First-principles data

InSc₂YN₄ in Cmmm / PET-OMAD-S (machine-learned potential) / V/N: 12.3 Å^3/atom
Ga₂InTe₂Se in Cm, +3% biaxial strain parallel to (001) / rVV10 / V/N: 33.0 Å^3/atom
Ag₇P in Fm3̄m / BLYP / V/N: 19.1 Å^3/atom
Ca₄S₃Se in P4/mmm, at 0.5 GPa / DFT-PBEsol / V/N: 22.9 Å^3/atom
Pt₃Mg in Fmmm / PET-MAD-S 1.6 (machine-learned potential) / V/N: 15.4 Å^3/atom [expt.: Pt3Mg (P4/mmm): volume 14.00 Å³/atom (diffraction)]
Ru₃Cr in Pm3̄m / PET-OMat-S (machine-learned potential) / V/N: 13.4 Å^3/atom
NiIrGeSi in Pmc2₁ / DFT-HSE06 / V/N: 13.7 Å^3/atom
AuSrBaP in F4̄3m / DFT-PBEsol / V/N: 27.3 Å^3/atom
Sn₂Au₂InCu in R3m / MACE-MPA-0 (machine-learned potential) / V/N: 23.2 Å^3/atom
Hf2TiN2 in R-3m / OFR2 / V/N: 12.8 Å^3/atom
Bi₂Ba₅O₂ in P4/mmm / WC / V/N: 33.4 Å^3/atom
Ag2CuAl3 in P-3m1 / DFT (LDA) / V/N: 14.7 Å^3/atom
TiAg3 in P63/mmc, +2% biaxial strain in the (0001) plane / EAM (force field) / V/N: 17.8 Å^3/atom
Zn₃Cd₃S₂Se₄ in P3m1, uniaxial strain ε = +0.8% along [11̄00] / DFT-HSE06 / V/N: 24.9 Å^3/atom
LaCaSi4 in I-4m2 / DFT-PBEsol / V/N: 20.7 Å^3/atom
SrVF6 in R-3m, -1% biaxial strain in the (11-20) plane / DFT-PBEsol / V/N: 12.5 Å^3/atom